{"compound": "orthorhombic Li2PbHfSe4", "space_group": "Pmm2, No. 25", "system": "pressurized to 3 GPa", "method": "DFT-LDA", "remark": "doubtful: the gap is so narrow that the bands may be crossed or inverted", "calculated smallest direct gap [eV]": 0.355}
{"compound": "tetragonal LaNbO4", "space_group": "P-4m2, No. 115", "system": "constrained to the YNbO4 lattice", "method": "GGA-PBEsol", "calculated smallest direct gap [eV]": 1.240, "observed": "unstrained LaNbO4 (monoclinic fergusonite, C2/c): band gap 4.35 eV (powder, UV-vis diffuse reflectance)"}
{"compound": "hexagonal Cs4PCl", "space_group": "P-6m2, No. 187", "method": "GW (G0W0 from PBE)", "calculated smallest direct gap [eV]": 1.461}
{"compound": "GeS", "system": "2D form, in-plane ε_xx = ε_yy = +2.4%", "method": "PBE0@PBE", "calculated smallest direct gap [eV]": 3.359}
{"compound": "Ni2In-type Rb2S", "method": "GW (G0W0 from PBE)", "calculated smallest direct gap [eV]": 3.785}
{"compound": "rhombohedral GaP", "space_group": "R-3m, No. 166", "method": "GGA-PBEsol", "calculated smallest direct gap [eV]": 1.147, "observed": "GaP (zincblende, F-43m): smallest direct gap 2.8 eV (0 K)"}
{"compound": "rhombohedral Al2PSb", "space_group": "R3m, No. 160", "system": "-1% uniaxial strain parallel to [0001]", "method": "HSE06@PBE", "calculated smallest direct gap [eV]": 1.011}
{"compound": "monoclinic Al4B3P7", "space_group": "Cm, No. 8", "method": "HSE", "calculated smallest direct gap [eV]": 1.671}
{"compound": "CsPt2Se3", "space_group": "R-3m", "system": "+2% biaxial strain in the (10-10) plane, other dimensions held", "method": "GGA-PBE", "calculated smallest direct gap [eV]": 0.985}
{"compound": "orthorhombic Ta2O5", "space_group": "Cmmm, No. 65", "method": "HSE", "calculated smallest direct gap [eV]": 4.073, "observed": "Ta2O5 (Amm2): band gap 4.0 eV (powder, diffuse reflectance)"}
{"compound": "argutite (GeO2)", "system": "+2.4% (001) biaxial strain", "method": "GW (G0W0 from PBE)", "calculated smallest direct gap [eV]": 2.858, "observed": "unstrained GeO2 (rutile, P42/mnm): band gap 4.68 eV"}
{"compound": "cuprite (Cu2O)", "method": "GW (G0W0 from LDA)", "calculated smallest direct gap [eV]": 1.330, "observed": "band gap 2.0 eV (cuprite)"}
{"compound": "orthorhombic SrTiO3", "space_group": "Amm2, No. 38", "system": "+3% uniaxial strain parallel to [001]", "method": "r²SCAN", "calculated smallest direct gap [eV]": 2.854, "observed": "unstrained SrTiO3 (cubic perovskite, Pm-3m): smallest direct gap 3.77 eV (single crystal, 300 K, spectroscopic ellipsometry)"}
{"compound": "tetragonal AlPS4", "space_group": "P-42c, No. 112", "system": "+2.4% biaxial strain in (001), no Poisson relaxation", "method": "PBE+D3(BJ)", "calculated smallest direct gap [eV]": 2.856}
{"compound": "wurtzite SnC", "method": "HSE06@PBE", "calculated smallest direct gap [eV]": 1.508}
{"compound": "defect chalcopyrite HgIn2Te4", "method": "GGA-PBEsol", "calculated smallest direct gap [eV]": 0.454, "observed": "band gap 0.86 eV (defect chalcopyrite, 298 K, structure assignment uncertain)"}